[PBE+D3] sulvanite Cu3VS4 in P-43m, no. 215 (remark: the highest polar mode's): zone-center transverse-optic mode frequency ωTO = 440 1/cm
[GGA-PBE] fcc Pb: elastic constant C33 = 47.7 GPa, elastic constant C44 = 16.8 GPa, elastic constant C66 = 16.8 GPa; vs experimental value: C44 = 14.98 GPa (fcc, single crystal, 296 K, adiabatic)
[r²SCAN-L] zinc blende ZnSe in F-43m, no. 216 (remark: without LO-TO splitting): ω_max(Γ) = 200 1/cm; vs experimental value: highest zone-centre phonon = 207 cm⁻¹ (zincblende, Raman scattering)
[PET-OMat, Reuss's bound at 300 K, on a structure that the potential relaxed and DFT didn't] rock salt CaSe in Fm-3m, no. 225: bulk modulus B = 46 GPa; vs experimental value: bulk modulus = 52 GPa (298 K, isothermal)